DFT results

crystal; space group; system; measured; theory; result
cubic intermetallic LuNiZn4; F-43m; -; -; revTPSS; density of electronic states g(E) within roughly 0.2 eV on either side of the Fermi level 0.604 states/eV per atom
orthorhombic intermetallic BaNiGa2; Cmcm; -; -; DFT-LDA; density of electronic states g(E) within roughly 0.2 eV on either side of the Fermi level 0.598 states/eV per atom
Ag3BiSe4; I-42m; -; -; DFT-LDA; density of electronic states g(E) within roughly 0.2 eV on either side of the Fermi level 0.568 states/eV per atom
RePd6Au2; C2/m; -; -; AM05; density of electronic states g(E) within roughly 0.2 eV on either side of the Fermi level 1.128 states/eV per atom
L12 Fe3Ge; -; +3% equibiaxial strain in (001), other strain components zero; unstrained Fe3Ge (Pm-3m): ordered moment 2.2 μB (for Fe, magnetization and Mossbauer spectroscopy); TPSS; "density of electronic states g(E) within roughly 0.2 eV on either side of the Fermi level 0.731 states/eV per atom; Fermi velocity averaged over the Fermi surface 3.235 10⁵ m/s; electron spin polarization in an energy window around E_F -3.61 %; largest single-site spin moment (m_max) 2.471 μB"
tetragonal intermetallic ScPt2Cd; P4/mmm; using the ScPt2Zn cell parameters; -; DFT (r2SCAN); "density of electronic states g(E) within roughly 0.2 eV on either side of the Fermi level 0.247 states/eV per atom; Fermi velocity averaged over the Fermi surface 8.173 10⁵ m/s"
tetragonal intermetallic Nb3Mn2Ag; P4/mmm; -; -; hybrid DFT (HSE06); density of electronic states g(E) within roughly 0.2 eV on either side of the Fermi level 0.548 states/eV per atom
monoclinic In5N2As2Sb; Cm; -; -; r²SCAN-L; density of electronic states g(E) within roughly 0.2 eV on either side of the Fermi level 0.101 states/eV per atom
Mn2GeAl; P4/mmm; -; -; DFT (r2SCAN); "density of electronic states g(E) within roughly 0.2 eV on either side of the Fermi level 0.745 states/eV per atom; Fermi velocity averaged over the Fermi surface 3.197 10⁵ m/s; electron spin polarization in an energy window around E_F 13.09 %; largest single-site spin moment (m_max) 2.411 μB"
Rb2LiCdF6; Fm-3m; +1% biaxial strain in the (001) plane; -; OFR2; density of electronic states g(E) within roughly 0.2 eV on either side of the Fermi level 0.745 states/eV per atom
tetragonal Sc2AsBi; P4/mmm; -; -; LDA (VWN)+SOC; "density of electronic states g(E) within roughly 0.2 eV on either side of the Fermi level 0.164 states/eV per atom; Fermi velocity averaged over the Fermi surface 4.935 10⁵ m/s"
monoclinic rhodium rhenium arsenide (Rh3ReAs4); Pm; biaxial ε_∥ = +2%, (001) plane; -; MS-B86bl; density of electronic states g(E) within roughly 0.2 eV on either side of the Fermi level 0.557 states/eV per atom
Ca3YPt4; I4/mmm; +1.5% uniaxial strain along [001], other dimensions held; -; DFT (r2SCAN); "density of electronic states g(E) within roughly 0.2 eV on either side of the Fermi level 0.301 states/eV per atom; elastic strain energy 2.017 meV atom⁻¹; uniaxial tensile stress (negative in compression) 1.977 GPa"
trigonal VPt2SSe5; P3m1; -; -; rev-vdW-DF2+SOC; "density of electronic states g(E) within roughly 0.2 eV on either side of the Fermi level 0.441 states/eV per atom; largest single-site spin moment (m_max) 1.471 μB; highest atom-resolved orbital moment m_L in absolute value 0.049 μB"
tetragonal HfCuIr2Co2Al2; P-4m2; biaxial ε_∥ = +1.5%, (001) plane; -; DFT (r2SCAN); "density of electronic states g(E) within roughly 0.2 eV on either side of the Fermi level 0.329 states/eV per atom; elastic strain energy 5.311 meV atom⁻¹; ⟨σ_∥⟩ (tension positive) 4.330 GPa"
orthorhombic tantalum vanadium silicide (TaV2Si6); C222; P = 2.5 GPa; -; SG4; density of electronic states g(E) within roughly 0.2 eV on either side of the Fermi level 0.488 states/eV per atom
ZrPdAg; I4mm; -; -; DFT (PBEsol); "density of electronic states g(E) within roughly 0.2 eV on either side of the Fermi level 0.472 states/eV per atom; Fermi velocity averaged over the Fermi surface 4.518 10⁵ m/s; Voigt–Reuss–Hill shear modulus 51.02 GPa; Young's modulus (Voigt–Reuss–Hill average) 137.5 GPa; elastic stiffness coefficient c11 182.9 GPa; elastic stiffness coefficient c12 154.7 GPa"
tetragonal barium iridium oxide (Ba2IrO4); I4/mmm; biaxial ε_∥ = +1.6%, (100) plane; -; rVV10; density of electronic states g(E) within roughly 0.2 eV on either side of the Fermi level 0.532 states/eV per atom
trigonal zirconium tantalum silicide (Zr3TaSi2); P-3m1; -; -; DFT (r2SCAN); density of electronic states g(E) within roughly 0.2 eV on either side of the Fermi level 0.555 states/eV per atom
SrCuO2; Cmcm; at 10 GPa; -; DFT (r2SCAN); density of electronic states g(E) within roughly 0.2 eV on either side of the Fermi level 0.163 states/eV per atom
TiSe; Pnma; -2.4% biaxial strain in the (001) plane; -; DFT (r2SCAN); "density of electronic states g(E) within roughly 0.2 eV on either side of the Fermi level 0.496 states/eV per atom; elastic strain energy 13.62 meV atom⁻¹; ⟨σ_∥⟩ (tension positive) -5.070 GPa"
trigonal intermetallic Nb2Co; P-3m1; using the Nb2Ru cell parameters; -; vdW-DF-C09; "density of electronic states g(E) within roughly 0.2 eV on either side of the Fermi level 0.966 states/eV per atom; electron spin polarization in an energy window around E_F 32.33 %; largest single-site spin moment (m_max) 1.050 μB"
monoclinic intermetallic La3Zn2Ga4; C2/m; -; -; vdW-DF3-opt1; density of electronic states g(E) within roughly 0.2 eV on either side of the Fermi level 0.639 states/eV per atom
tetragonal intermetallic Ir2Ni3; I4/mmm; -; -; revTPSS; density of electronic states g(E) within roughly 0.2 eV on either side of the Fermi level 1.473 states/eV per atom